ordered In0.25Ga0.75P (Cm)
functional: GFN1-xTB (tight binding)
Debye temperature ΘD from the average sound velocity: 349.5 K

MoReSe4, two-dimensional (2D) nanosheet
functional: rev-vdW-DF2
DOS near EF (about ±0.2 eV): 0.441 states/eV per atom

trigonal Se
functional: HSE06@PBE
computed Eg (direct): 1.895 eV
experiment: smallest direct gap 1.95 eV (at an unstated temperature)

ordered Hf0.5Zr0.5O2 (Pc), under biaxial strain of +0.5% in the (010) plane
functional: r2SCAN
longest Zr bond length in the first coordination shell: 2.273 Å
εzz (z normal to the (010) plane): -0.436 %

SnGeSi2O8 (P1), under biaxial strain of -1.2% in the (001) plane
functional: PBEsol
atomic volume: 15 Å3/atom

Al5P2As2Sb (I-4m2)
functional: r2SCAN+rVV10
remark: doubtful
hole eff. mass (directional harmonic avg.): 0.399 m_0

Ga2SeTe2, two-dimensional (2D) nanosheet, in the Sb2SeTe2 lattice
functional: HSEsol
remark: doubtful: this k-mesh is coarse for a metal
vacuum work function: 5.9 eV

BaCu3O4 (Cmmm), [100]–[001] shear strain: +2.4%
functional: LDA
computed energy band gap: 0.0 eV

Ti2PdPt (Pmm2)
functional: LDA
DOS near EF (about ±0.2 eV): 1.102 states/eV per atom
mean Fermi speed: 3.128 10⁵ m/s

rock salt GaN (Fm-3m)
functional: SCAN
atomic volume: 9 Å3/atom
experiment: GaN (P63mc): volume 11.52 Å³/atom (diffraction)

HgBe3S3Se (P3m1)
functional: PBEsol
remark: doubtful
εs: 10

TaMoSeTe3, sheet, +2% uniaxial strain in its plane, at right angles to a shortest lattice vector
functional: MS2
DOS near EF (about ±0.2 eV): 0.701 states/eV per atom